Computed values

cotunnite-type SnCl2; HSE06@PBE; calculated band gap 3.9 eV [measured: band gap 3.9 eV (300 K, diffuse reflectance)]
HfVSi2 (Pmmm); GGA-PBE; calculated band gap 0.0 eV
příbramite (CuSbSe2), -2.4% biaxial strain parallel to (010); PBEsol0; calculated band gap 1.8 eV [measured: unstrained CuSbSe2 (Pnma): band gap 1.09 eV (approximate value)]
Au3CsSbCl (P3m1); HSE06@PBE; calculated band gap 1.1 eV
CdI2, sheet; GGA-PBE; calculated band gap 2.5 eV
AlW2N3 (Immm), under 12 GPa pressure; GGA-PBE; calculated band gap 0.0 eV
HgSnSeTe (Pm), +0.8% biaxial strain parallel to (100); rVV10; calculated band gap 0.0 eV
nevskite (BiSe), +1.6% biaxial strain parallel to (0001); PBE+D3(BJ); calculated band gap 0.0 eV
MgLiRbF4 (P4/mmm), under 8 GPa pressure; GW (G₀W₀@PBE); calculated band gap 9.7 eV
BiTiSc2O6 (R3), +2.4% (11-20) biaxial strain, out-of-plane dimension fixed; GGA-PBEsol (remark: doubtful: the gap is so narrow that the bands may be crossed or inverted); calculated band gap 0.1 eV
GeSi3C3Sn (P3m1), under 3 GPa pressure; r²SCAN+rVV10; calculated band gap 0.0 eV
ordered Hg0.5Zn0.5S0.5Se0.5 (Pmm2); GW (G₀W₀@PBE); calculated band gap 0.7 eV
PtSSe (Cm), P3m1 order; r²SCAN; calculated band gap 0.0 eV
AlGa2As3 (Imm2); LDA; calculated band gap 0.7 eV
CuAu-ordered In0.5Ga0.5P; GW (G₀W₀@PBE); calculated band gap 1.6 eV [measured: In0.5Ga0.5P (phase not stated): band gap 1.8 eV]
Sn2NaAs2 (R-3m), +1% (0001) biaxial strain, out-of-plane dimension fixed; GGA-PBEsol; calculated band gap 0.0 eV [measured: unstrained Sn2NaAs2 (R-3m): band gap 0 eV (metallic, no gap)]